{"compound": "Er2Ni2Al", "space_group": "Immm, #71", "method": "DFT (r2SCAN)", "volume [Å³ per atom]": 18.1}
{"compound": "Ga4SbAsBi2", "space_group": "I-4, #82", "method": "PET-OMat-S (machine-learned potential)", "volume [Å³ per atom]": 30.0}
{"compound": "NbSn2", "space_group": "I4/mcm, #140", "method": "vdW-DF2", "lowest optical phonon at the zone centre (negative if imaginary) [cm⁻¹]": 73.24}
{"compound": "HfSb2 (hafnium diantimonide)", "space_group": "P4/nmm, #129", "method": "vdW-DF-cx", "formation energy [eV per atom]": -0.39}
{"compound": "Pt3Se4Te2", "space_group": "P3m1, #156", "method": "OFR2", "remark": "doubtful: it includes the strain energy of another functional's geometry", "formation energy [eV per atom]": -0.41}
{"compound": "TiCu3", "space_group": "P4/mmm, #123", "method": "LDA+SOC", "density of states within about 0.2 eV of the Fermi level [states/eV per atom]": 0.735, "mean Fermi velocity [10⁵ m/s]": 4.074}
{"compound": "CaIn4Zn2", "space_group": "I4/mmm, #139", "method": "MACE-MPA-0 (machine-learned potential)", "volume [Å³ per atom]": 24.5}
{"compound": "NbSn2S2Se4", "space_group": "P3m1", "method": "rVV10+SOC", "calculated band gap [eV]": 0.00}
{"compound": "AuInSn", "space_group": "F-43m", "method": "DFT (LDA)", "lowest optical phonon at the zone centre (negative if imaginary) [cm⁻¹]": 118.9}
{"compound": "Y2ZnTiO6", "space_group": "R-3, #148", "method": "r2SCAN+D3(BJ)-ATM", "lowest optical phonon at the zone centre (negative if imaginary) [cm⁻¹]": -83.19, "mean electronic relative permittivity": 4.852, "long-wavelength refractive index (mean over directions)": 2.203, "birefringence (extraordinary less ordinary index)": -0.044}
{"compound": "RbIrS2", "space_group": "R-3m, #166", "method": "WC", "mean electron effective mass [electron masses]": 0.36}
{"compound": "SrZn2P2", "space_group": "P-3m1", "experiment": "optical gap 1.7 eV (an indirect gap, at an unstated temperature, from a diffuse-reflectance Tauc plot, on a powder)", "method": "HSE06@PBE", "calculated band gap [eV]": 1.51}
{"compound": "SrRuCdH6", "space_group": "R3m, #160", "method": "hybrid DFT (HSE06)", "volume [Å³ per atom]": 11.2}
{"compound": "H4PbNCl3", "space_group": "R3", "system": "at 12 GPa", "method": "DFT-PBEsol", "volume [Å³ per atom]": 13.7}
{"compound": "Zr2Pt3Al", "space_group": "R-3m, #166", "method": "DFT-PBEsol", "elastic constant C33 [GPa]": 355.6, "elastic constant C44 [GPa]": 40.82, "Drude plasma energy (mean over directions) [eV]": 3.278, "Drude plasma energy (in the basal plane) [eV]": 3.211, "Drude plasma energy (along c) [eV]": 3.407, "resistivity times mean free path, ρλ (mean over directions) [10⁻¹⁶ Ω m²]": 12.72}
{"compound": "RbLi2BiBr3Cl3", "space_group": "P1", "method": "r2SCAN+D4", "mean electronic relative permittivity": 2.927, "long-wavelength refractive index (mean over directions)": 1.711}
{"compound": "SrCaAlNbO6", "space_group": "F-43m", "method": "DFT-PBEsol", "static dielectric constant": 127.2}
{"compound": "KTaO3 (potassium tantalate)", "space_group": "Pm-3m, #221", "system": "+1.5% biaxial strain in the (110) plane, other dimensions held", "experiment": "KTaO3 (Pm-3m): band gap 3.5 eV (n-type)", "method": "hybrid DFT (HSE06)", "calculated band gap [eV]": 3.38}
{"compound": "Ti2Sn", "space_group": "P63/mmc, #194", "system": "at 12 GPa", "method": "DFT-PBEsol", "remark": "doubtful: the average over energy may be far from the value at the Fermi level itself, and can even change the other way", "density of states within about 0.2 eV of the Fermi level [states/eV per atom]": 0.514}
{"compound": "LaLu2NO2", "space_group": "P-3m1", "method": "DFT (r2SCAN)", "volume [Å³ per atom]": 14.3}
{"compound": "SnO2 (tin dioxide)", "space_group": "Pnma, #62", "experiment": "SnO2 (tetragonal, P42/mnm): formation enthalpy -577.63 kJ/mol (298 K)", "method": "DFT-PBEsol", "formation energy [eV per atom]": -1.62}
{"compound": "AlB3PNAs2", "space_group": "Cm, #8", "method": "DFT (LDA)", "density of states within about 0.4 eV of the Fermi level [states/eV per atom]": 0.072, "highest zone-centre vibration of the computed cell [cm⁻¹]": 761.1}
{"compound": "Ti2Ni2Cu2InAl", "space_group": "P-4m2", "method": "PET-OMat-S (machine-learned potential)", "elastic constant C44 [GPa]": 83.31, "Poisson's ratio (Hill average)": 0.325, "longitudinal speed of sound in a polycrystal [km/s]": 5.425, "transverse speed of sound in a polycrystal [km/s]": 2.762, "elastic Debye temperature [K]": 383.1}
{"compound": "CsKH2O2", "space_group": "P1", "method": "hybrid DFT (HSE06)", "calculated band gap [eV]": 4.97}